formula	symmetry	functional	result	experiment
ZrTi2Nb	Fm-3m	PBE	magnetic moment 0.00 μB per atom	-
AlCr₂Pt₅	Cmmm, orthorhombic	PBE	formation energy -0.46 eV per atom	-
GaAlS3	Cc	r²SCANh	formation energy -1.06 eV per atom	-
zinc-blende cadmium(II) sulfide	-	r²SCAN+rVV10	volume 25.0 Å³ per atom	volume 24.81 Å³/atom (diffraction)